DFT-PBEsol predicts that GdNbO4 [C2/c] (-2% uniaxial strain along [010]) has a length of lattice vector a of 7.080 Å, a unit-cell edge length b of 10.81 Å, a lattice parameter c of 5.107 Å, a theoretical density of 7.073 g/cm3, an average nearest-neighbor distance ⟨dNN⟩ of 1.959 Å and a shortest Gd–X distance (X in the first shell) of 2.335 Å. Experimentally, GdNbO4 (C2/c) has b = 11.09 Å (diffraction, on the paper's own axes).

DFT-PBEsol gives CoTi3Cu4 [P4mm] (+3.6% shear strain between [110] and [001]) an average DOS within approximately ±0.2 eV of the Fermi level of 1.031 states/eV per atom, a strain-induced change in total energy of 3.735 meV atom⁻¹ and a shear stress τ of 2.606 GPa.

DFT-PBEsol predicts that Al₂In₄SbPAs₄ [Cm, No. 8] has an E_form of -0.24 eV atom⁻¹.

rev-vdW-DF2 gives YPd₅Al₄ [P4/mmm, No. 123] (under uniaxial strain of +1.5% in the [100] direction) a computed bandgap energy of 0.00 eV.

mBEEF gives Sn4Se3Te [Cmmm] (-2.4% biaxial strain in the (010) plane) a V/N of 27.1 Å³/atom.

RS-DDH gives C₁₀H₂₄As₂O₄ [C2/m, No. 12] a computed smallest direct gap of 6.684 eV.

MS0 gives Pt₂In [P6₃/mmc, No. 194] ((0001)-plane biaxial strain: -2%) a V/N of 16.0 Å³/atom.

DFT-HSE06 gives PuAl₃ [Pm-3m, No. 221] ((001)-plane biaxial strain: +1.5%) an average DOS within approximately ±0.4 eV of the Fermi level of 0.542 states/eV per atom.

DFT-r2SCAN predicts that Sr₂Ag₂MgO₂Se₂ [I4/mmm, No. 139] has a Debye temperature from elastic constants of 332.7 K.

GFN1-xTB (tight binding) predicts that A15 W (under uniaxial strain of +2% in the [111] direction, other dimensions fixed) has a strain-induced change in total energy of 6.685 meV atom⁻¹ and a uniaxial stress σ (positive in tension) of 5.792 GPa.

DFT-r2SCAN predicts that Sn₄PbMgSe₆ [C2/m, No. 12] has a photon energy at which the absorption coefficient reaches 10 μm⁻¹ of 1.349 eV, a reflectivity R(λ = 589 nm) of 52.51 %, an optical constant n at 589 nm of 4.931, an extinction coefficient k at 589 nm of 2.521, an optical constant n at 193 nm of 1.123 and an extinction coefficient k at 193 nm of 1.505.

DFT-HSE06 predicts that Zr₃Pd [Pm-3n, No. 223] has a bulk modulus B0 of 121 GPa.

DFT-PBEsol gives ordered PbGe₀.₇₅Sn₀.₂₅ [Amm2, No. 38] (at 1 GPa) an average DOS within approximately ±0.2 eV of the Fermi level of 0.220 states/eV per atom.

SevenNet-l3i5 (machine-learned potential) gives Y₃ScS₄ [Pm-3m, No. 221] a Hill shear modulus of 30.54 GPa, an E_Hill of 82.83 GPa, a maximum zone-centre vibrational frequency of the computational cell of 321.0 cm-1, a Poisson's ratio νH in the Hill approximation of 0.356, an aggregate compressional wave velocity VP of 5.528 km/s and a transverse sound velocity vt of the polycrystalline aggregate of 2.615 km/s.

vdW-DF2 gives Hf2VS2Se4 [Cm] (+2% biaxial strain in the (001) plane) a spin polarisation of the electronic states near the Fermi level of 82.75 % and a maximum site-projected spin moment of 1.229 μB.

DFT (LDA) predicts that PbCdSe₂ [P3m1, No. 156] (at 4 GPa) (remark: doubtful) has an effective mass of electrons of 0.21 m0.